crystal, symmetry, theory, result, experiment
HfTiO4, P2/c, HSE06, calculated least direct gap 5.03 eV; calculated band gap with spin-orbit coupling 4.98 eV; density 7.29 g/cm³; energy above competing phases 27 meV/atom, "HfTiO4 (Pbcn): density 7.21 g/cm³; HfTiO4 (orthorhombic, Pbcn): optical gap 3.42 eV (nanostructure, nanocrystalline sputtered film, allowed indirect transition, optical transmission)"
beta-HfNBr, -, HSE06, calculated least direct gap 3.47 eV; density 7.43 g/cm³; energy above competing phases 9 meV/atom, -
α-quartz SiO2, P3221, PBE, calculated least direct gap 5.97 eV, "SiO2 (P42/mnm): optical gap 8.75 eV (single crystal, 290 K, optical absorption threshold)"
AuAsTe, Pca21, HSE06, calculated least direct gap 0.75 eV, -
Mg2Al2Se3S2, P-3m1, HSE06, calculated least direct gap 2.40 eV, -
Sn2BrF3, Cmcm, HSE06, calculated least direct gap 3.44 eV, -
Na4Si5N8, C2, HSE06, calculated least direct gap 5.05 eV; density 3.09 g/cm³, -
RbLi2BaH5, P4/mmm, PBE, calculated least direct gap 2.17 eV, -
KNa2BiF6, Pmn21, r2SCAN, calculated least direct gap 5.84 eV, -
cubic CdO2, Pa-3, HSE06, calculated least direct gap 3.20 eV, -
Mg4GeSi, P4/mmm, r2SCAN, calculated least direct gap 0.43 eV, -
MnS, P63mc, HSE06, calculated least direct gap 4.02 eV; density 3.25 g/cm³, density 3.248 g/cm³ (wurtzite)
K2NaRhCl6, P-3m1, HSEsol, calculated least direct gap 3.60 eV; density 2.53 g/cm³; energy above competing phases 1 meV/atom, -
Tl2Hf(BO3)2, R-3m, HSE06, calculated least direct gap 4.54 eV; density 6.88 g/cm³; energy above competing phases 3 meV/atom, -
Pb2Th5O12, C2/m, r2SCAN, calculated least direct gap 3.26 eV, -
BaCuO2I, Cmcm, HSE06, calculated least direct gap 1.46 eV; density 4.97 g/cm³, -